DFT results

compound	space group	method	volume [Å³/atom]	measured
AgBaHoTe3	Cmcm	DFT (PBE)	32.7	-
CsCuO	Cmcm	DFT (PBE)	27.4	volume 25.60 Å³/atom (diffraction)
RaTiS3	Pm-3m	r2SCAN+rVV10	22.7	-
lithium hexafluoromanganate(IV) (Li2MnF6)	P-3m1	r2SCAN meta-GGA	10.0	volume 10.44 Å³/atom (diffraction)
LiBe3BO5	P1	r2SCAN meta-GGA	7.0	-
YAcPdSe3	Cmcm	r2SCAN meta-GGA	24.6	-
Ba3As4O12Br2	P-3	r2SCAN+rVV10	17.3	-
Pt2Al3	P-3m1	DFT (PBE)	16.3	-
TaO(AsO4)	Cmc21	r2SCAN meta-GGA	15.6	-
Li3Rh3Bi4	Fm-3m	r2SCAN meta-GGA	31.8	-
Na4W5O16	I4/mmm	r2SCAN meta-GGA	12.0	-
Tm5NiAl2	I4/mcm	r2SCAN meta-GGA	23.7	-